When Cs₂Rb₂RhO₄ (C2/m) is calculated with r2SCAN meta-GGA, the formation energy is -1.27 eV per atom.
When BaSrNiRh (R3m) is calculated with r²SCAN+rVV10, the formation energy is -0.14 eV per atom.
We ran r2SCAN meta-GGA on ordered Hf₀.₅Zr₀.₅Co (P4/mmm) and found that its formation energy is -0.36 eV per atom.
We ran r2SCAN meta-GGA on Ti₂Ni (Fd3̄m) and found that its formation energy is -0.28 eV per atom. Experiment gives it a formation enthalpy of -75.8 kJ/mol (give or take 0.018, by solution calorimetry).
When Sr₂Zn₄InSi₃ (P4̄m2) is calculated with r2SCAN meta-GGA, the formation energy is -0.34 eV per atom.
We ran r²SCAN+rVV10 on C₁₃H₁₃OP (Pc) and found that its formation energy is -0.12 eV per atom.
We ran r²SCAN+rVV10 on AgCd₃Br₈ (C2/m) and found that its formation energy is -0.85 eV per atom.
We ran r2SCAN meta-GGA on LiGd₂Ru (Fm3̄m) and found that its formation energy is -0.19 eV per atom.
We ran r2SCAN meta-GGA on CsRb2PaO4 (C2/m) and found that its formation energy is -2.60 eV per atom.
We ran r2SCAN meta-GGA on Ca₃Ga₄Ge₆ (C2/m) and found that its formation energy is -0.45 eV per atom.
We ran r2SCAN meta-GGA on La6Co2Ge (Immm) and found that its formation energy is -0.22 eV per atom.
When Y₂ZrP₃ (I4/mmm) is calculated with r2SCAN meta-GGA, the formation energy is -1.73 eV per atom.
When SrSb₆S₈I₄ (P1̄) is calculated with r²SCAN+rVV10, the formation energy is -0.59 eV per atom.
We ran r2SCAN meta-GGA on Mn2CoB2 (P4/mbm) and found that its formation energy is -0.40 eV per atom.
When FeCo₆Ga (P6̄m2) is calculated with r2SCAN meta-GGA, the formation energy is 0.03 eV per atom.
We ran r2SCAN meta-GGA on BaPdPtGe₂ (I4̄m2) and found that its formation energy is -0.74 eV per atom.
When Y5In2Si (Pbam) is calculated with r2SCAN meta-GGA, the formation energy is -0.58 eV per atom.
We ran r²SCAN+rVV10 on Cs2RbAsCl6 (Fm-3m) and found that its formation energy is -1.76 eV per atom.
We ran r2SCAN meta-GGA on La3Pt4Al4 (Immm) and found that its formation energy is -1.19 eV per atom.
When GdCu (Pm3̄m) is calculated with r2SCAN meta-GGA, the formation energy is -0.17 eV per atom.
When K₆AgBr₅ (C2/m) is calculated with r²SCAN+rVV10, the formation energy is -1.59 eV per atom.
We ran r2SCAN meta-GGA on Mg₄AuZn₃ (R3̄m) and found that its formation energy is -0.22 eV per atom.
We ran r2SCAN meta-GGA on Ni₃AgO (Pm3̄m) and found that its formation energy is -0.16 eV per atom.
When Sr2RhPtZn (Imm2) is calculated with r2SCAN meta-GGA, the formation energy is -0.62 eV per atom.